α-cristobalite SiO2 (P43212): calculated and measured properties

Lattice constant c
- calculated, GGA-PBEsol: 7.035 Å
- calculated, DFT-LDA: 6.885 Å
- calculated, GGA-PBE: 7.075 Å
- lab: 6.93 Å (α-cristobalite, 298 K)
- lab: 6.92 Å (α cristobalite)
- lab: 6.94 Å (low-cristobalite)
- lab: 6.918 Å (tetragonal)

C11
- calculated, GGA-PBEsol: 52.49 GPa
- calculated, PET-OMAD-S (machine-learned potential): 48.72 GPa
- lab: 59.4 GPa (Brillouin scattering)

C12
- calculated, GGA-PBEsol: 3.11 GPa
- calculated, PET-OMAD-S (machine-learned potential): 2.48 GPa
- lab: 3.8 GPa (Brillouin scattering)